First-principles data

crystal, symmetry, functional, result, lab value
cubic ordered Cd0.25Zn0.75Se, P-43m, HSE06, calculated minimum vertical gap between the valence and conduction bands 2.04 eV; calculated band-gap energy (incl. SOC) 1.90 eV; theoretical density 5.28 g/cm³; ΔE vs. competing phases 13 meV per atom, "Cd0.25Zn0.75Se (alloy, F-43m): band gap = 2.46 eV (film, 15 K, photoluminescence)"
tetragonal copper(I) orthovanadate, I-42m, r2SCAN+U, calculated minimum vertical gap between the valence and conduction bands 1.27 eV, "optical gap = 1.17 eV (roughly, at an unstated temperature, by diffuse reflectance, on a powder)"
V2Si2O7, P-1, r2SCAN+U, calculated minimum vertical gap between the valence and conduction bands 1.68 eV, -
tetragonal NaMgBi, P4/nmm, HSE06, calculated minimum vertical gap between the valence and conduction bands 0.74 eV, -
CuPt-ordered Ga0.5Al0.5As, -, HSE06, calculated minimum vertical gap between the valence and conduction bands 1.69 eV; theoretical density 4.46 g/cm³; ΔE vs. competing phases 3 meV per atom, -
Zn2I5Cl, C2, HSEsol, calculated minimum vertical gap between the valence and conduction bands 3.06 eV; calculated band-gap energy (incl. SOC) 2.75 eV; theoretical density 4.25 g/cm³; ΔE vs. competing phases 9 meV per atom, -
rhombohedral BaTi4V6O24, R-3, r2SCAN+U, calculated minimum vertical gap between the valence and conduction bands 2.94 eV, -
CaTiO2, P63/mmc, HSE06, calculated minimum vertical gap between the valence and conduction bands 1.34 eV; theoretical density 4.50 g/cm³; ΔE vs. competing phases 204 meV per atom, -
tetragonal ordered LiIn0.5Ga0.5Te2, I-4, r2SCAN+rVV10, calculated minimum vertical gap between the valence and conduction bands 2.08 eV, -
BaCuAsSe3, P-3, HSE06, calculated minimum vertical gap between the valence and conduction bands 2.30 eV, -
orthorhombic Ni2CrWO8, Amm2, r2SCAN, calculated minimum vertical gap between the valence and conduction bands 2.00 eV, -
hexagonal hafnium(II) chloride, P6_3/mmc, HSE06+D3, calculated minimum vertical gap between the valence and conduction bands 2.30 eV; theoretical density 6.92 g/cm³; ΔE vs. competing phases 3 meV per atom, -